First-principles data

Na4AlVO6 [F222] by SevenNet-l3i5 (machine-learned potential) → minimum optical phonon frequency ω_min at the Γ point (imaginary modes negative) -111.8 cm⁻¹
TaPt3 [Pmmn], -3% biaxial strain in the (001) plane by DFT (PBEsol) → calculated band gap 0.00 eV
hexagonal close-packed Mg by DFT (PBE) → a-axis lattice constant 3.193 Å, c-axis lattice parameter 5.182 Å, crystal density 1.764 g/cm³, mean nearest-neighbor separation 3.180 Å, smallest separation between any magnesium atom and another atom 3.180 Å; vs experimental value: a = 3.209, c = 5.209 Å (hcp), density 1730 kg/m³ (298 K)
PbSnSSe [Amm2] by r²SCAN+rVV10 → calculated band gap 0.88 eV
GeBi2Te4 [R-3m], at 3 GPa by rev-vdW-DF2 (remark: doubtful) → electron band mass 0.12 mₑ
WMoS4 [P-6m2], -1% isotropic strain within the (0001) plane by GFN1-xTB (tight binding) (remark: doubtful: it relaxed to a cell whose proportions differ from the given one's by over 8%) → minimum optical phonon frequency ω_min at the Γ point (imaginary modes negative) 23.97 cm⁻¹
fcc Ni by DFT (r2SCAN) → N(E) within ~0.2 eV of E_F 1.289 states/eV per atom, avg. Fermi velocity v_F 3.423 10⁵ m/s, degree of spin polarisation around E_F -77.46 %, maximum local spin moment 0.712 μB; vs experimental value: ordered moment 0.6 μB (for Ni, reduced to saturation at 0 K)
Ca2HfSnO6 [Amm2] by BLYP → electron band mass 0.38 mₑ